Simulation summary

- Cu2MgSSe3Si (No. 8): HSE06 calculated smallest direct gap 2.218 eV, hole mass (harmonic mean over directions) 0.508 m_e
- AuO6SbSr2 (No. 12): HSE06 volume 14.3 Å³/atom
- CrW3C2N2 (P3m1): MACE-MPA-0 (machine-learned potential) shear modulus (Hill average) 176.8 GPa, Young's modulus (Hill average) 463.4 GPa, elastic constant C11 628.6 GPa, elastic constant C12 277.6 GPa, elastic constant C13 269.6 GPa, elastic constant C33 787.2 GPa
- ZnCdTe2 (P-4m2), +3% uniaxial strain along [110]: bond-order (force field) volume 30.9 Å³/atom
- Ca2ZrO2Se2 (I4/mmm): SevenNet-0 (machine-learned potential) volume 19.5 Å³/atom
- CaPb2 (R-3m): PBEsol+D3 density of states within about 0.2 eV of the Fermi level 0.225 states/eV per atom, mean Fermi velocity 5.215 10⁵ m/s
- Co3CuTi2 (No. 166): PET-OMat-S (machine-learned potential) formation energy -0.22 eV/atom
- CoNi2InSb (P-6m2): MACE-MPA-0 (machine-learned potential) (remark: without LO-TO splitting) highest zone-center phonon 279 cm-1
- C2H5NO2 (No. 144), external pressure of 4 GPa: PET-MAD-S 1.6+D3(BJ) (machine-learned potential) volume 6.8 Å³/atom [experiment: C2H5NO2 (P31) at ambient pressure: volume 7.84 Å³/atom (295 K, diffraction)]
- CaGaIrO6Sr (No. 8), +2% [001] uniaxial strain: r2SCAN magnetic moment 0.20 μB/atom
- Ca3O8V2 (No. 12), -2.25% [010] uniaxial strain: PET-OMat-S (machine-learned potential) energy relative to the unstrained cell 2.316 meV/atom, uniaxial stress, positive in tension -2.401 GPa
- Cl4PbRb2 (No. 12): HSE06 (remark: doubtful: it relaxed to a cell whose proportions differ from the given one's by over 8%) volume 34.4 Å³/atom
- C2H6Zn (No. 14): r²SCAN+D3(BJ) formation energy -0.08 eV/atom
- AgCuGa3Ni3 (No. 25), under biaxial strain of +1.5% in the (100) plane: PBEsol calculated band gap 0.00 eV
- B2 W0.5Mo0.5: EAM (force field) (remark: without LO-TO splitting) highest zone-center phonon 196 cm-1
- CsFO3PbSi (No. 187): evGW0@r²SCAN calculated band gap 5.10 eV
- O6UV2 (No. 12): PBEsol+SOC (remark: doubtful) density of states within about 0.2 eV of the Fermi level 0.862 states/eV per atom
- ordered Zr0.75Ti0.25O2 (No. 215), under biaxial strain of +2.4% in the (001) plane: r2SCAN (remark: doubtful: two programs disagree under PBEsol) hole mass (harmonic mean over directions) 1.964 m_e
- B2Fe (No. 191), in the unit cell of TaB2: BLYP (remark: without LO-TO splitting) highest zone-center phonon 499 cm-1
- Ga4GeSb2Se (No. 121): PET-MAD-S 1.6 (machine-learned potential) elastic constant C44 37.53 GPa, Poisson's ratio (Hill average) 0.260, longitudinal speed of sound in a polycrystal 4.143 km/s, transverse speed of sound in a polycrystal 2.358 km/s, elastic Debye temperature 262.1 K
- Hf3O9Pb2Sr (No. 65): r2SCAN (remark: doubtful) hole mass (harmonic mean over directions) 1.590 m_e
- Ga2MnNiSr (No. 5): PET-OMat-S (machine-learned potential) lowest optical phonon at the zone centre (negative if imaginary) 24.72 cm⁻¹
- B4TaV3 (No. 8), atomic ordering with Imm2 symmetry: BEEF-vdW density of states within about 0.4 eV of the Fermi level 0.318 states/eV per atom
- S2ScTl (No. 166): HSE06 (remark: without LO-TO splitting) highest zone-center phonon 316 cm-1
- CoSi2Zr2 (No. 71): MS1 (remark: doubtful: it includes the strain energy of another functional's geometry) formation energy -0.80 eV/atom
- Ba2MnMoO6 (No. 123): r²SCAN+rVV10 (remark: doubtful) spin polarisation near the Fermi level -36.76 %
- C30H20 (No. 2): AK13 (remark: doubtful) electron effective mass 7.96 m_e
- IrBiSe (P213): DD-r²SCANH calculated band gap 1.03 eV
- COS (No. 160): rVV10 volume 19.9 Å³/atom
- HfI2O (No. 160), external pressure of 1 GPa: LDA volume 22.1 Å³/atom
- Au7CuPd (No. 149): WC density of states within about 0.4 eV of the Fermi level 0.330 states/eV per atom
- Sn2Te3 (P1): HSE06 calculated band gap 0.62 eV